compound & symmetry & measured & theory & result \\
\hline
orthorhombic perovskite sodium nickel fluoride & - & - & r2SCAN meta-GGA & formation enthalpy -2.58 eV atom⁻¹ \\
Ba3Lu2O6 & Pmmn & - & r2SCAN meta-GGA & net spin moment 0.00 μB per atom \\
TiIn$_2$CuO$_6$ & P2$_1$/c, monoclinic & - & r2SCAN+U & calculated energy gap 1.27 eV \\
Li3Ag2F10 & Cmm2 & - & r2SCAN meta-GGA & net spin moment 0.00 μB per atom \\
Ca$_2$BN$_2$F & R$\bar{3}$m, rhombohedral & - & r2SCAN meta-GGA & net spin moment 0.00 μB per atom \\
Co2ZrSe2I4 & P-3m1 & - & r2SCAN+rVV10 & formation enthalpy -0.67 eV atom⁻¹ \\
pyrite-type magnesium peroxide & - & density 3.3 g/cm³; MgO2 (Pa-3): optical gap 4.41 eV (nanostructure, UV-Vis absorption) & HSE06 hybrid DFT & calculated E$_g$^dir 6.69 eV; crystal density 3.31 g cm⁻³; decomposition energy (negative if stable) 143 meV atom⁻¹ \\
alpha-Sr2CrO4 & I4/mmm & Sr2CrO4 (I4/mmm): band gap 0.3 eV (film, in-plane optical conductivity) & HSE06 hybrid DFT & calculated energy gap 0.00 eV \\